DFT results

ZrTi2V6 [C2/m] by PBEsol => calculated VBM–CBM gap 0.0 eV
nickel(III) oxide [R-3m], at 4.5 GPa by PBEsol+DMFT => calculated VBM–CBM gap 0.0 eV
InGa2BP4 [P1] by HSE06 => calculated VBM–CBM gap 1.2 eV
ε-indium monoselenide, +2.4% uniaxial strain along [11-20] by GW (G0W0 from HSE06) => calculated VBM–CBM gap 1.4 eV [observed: unstrained InSe (P-6m2): band gap 1.31 eV (4 K, near-band-edge photoluminescence peak)]